First-principles data

* 2H-ScCuO2 (P63/mmc), Mn substituting for Sc, 1 in 8: WC computed maximum bandgap in the neighbourhood of the Fermi energy 0.940 eV, computed energy gap between occupied and unoccupied states 0.000 eV [experimental value: undoped ScCuO2 (phase not stated): optical gap 3.3 eV]
* NiIr4Y5 (P4/mmm), (110) face, slab thickness = 7.1 Å: HISS computed energy gap 0.00 eV
* ZrCu2Rb2S4 (P-1), Sr incorporated on the Rb sublattice, 1 out of 6: PBEsol computed energy gap between occupied and unoccupied states 0.000 eV
* Ag5PO4Se (P4/nmm), Si incorporated on the P sublattice, 1 out of 4: HSE06 (remark: doubtful: it includes the strain energy of another functional's geometry) ΔE_sub 1.33 eV
* ordered Co2FeSi0.25Ge0.75 (Pm-3m): MS-PBEl (remark: doubtful: it includes the strain energy of another functional's geometry) formation enthalpy -0.27 eV/atom
* distrontium stannate (Cmce): HSE06 computed Eg (direct) 4.813 eV [experimental value: optical gap 4.6 eV (roughly, at an unstated temperature, by optical absorption)]
* ordered Si0.25Ge0.75S2 (P1): HSE06+D3(BJ) (remark: doubtful) direction-averaged hole mass mh (harmonic mean) 1.425 mₑ
* Sc2MnFeCGe2 (Cm): BLYP magnetic moment per atom 0.15 Bohr magnetons per atom
* PdNb3 (Cmmm), (010) face, slab thickness = 8.7 Å: CHGNet 0.3.0 (machine-learned potential) E_surf 1.54 J m-2
* Pt2Ni2Cu5Al (C2), (100) surface, 8.4 Å film: r2SCAN density of electronic states g(E) within roughly 0.2 eV on either side of the Fermi level 0.548 states/eV per atom
* CuScGe (P-62m), (10-10) face, slab thickness = 5.6 Å: HISS vacuum work function 3.28 eV
* Sn6Pd4La, (001) surface slab, around 10 Å in thickness, indices relative to the ordered structure's axes, outermost Sn exchanged for Pb: HSE06 vacuum work function 4.11 eV